PET-OMat-S (machine-learned potential) gives Sr2ZrNbO6 (space group P4/mmm, no. 123) (at 16 GPa) a volume of 13.0 Å³/atom.
PET-OMat-S (machine-learned potential) gives Fe2Co3Pt3 (space group P4mm, no. 99) a volume of 13.0 Å³/atom.
MACE-MPA-0 (machine-learned potential) gives RhCo3 (space group Cmmm, no. 65) (+0.8% biaxial strain in the (010) plane) a volume of 12.1 Å³/atom.
PBE gives Au (space group Fm-3m) (at 8 GPa) a volume of 17.1 Å³/atom. In the lab, Au (Fm-3m) at ambient pressure shows a volume of 16.88 Å³/atom (293 K, diffraction).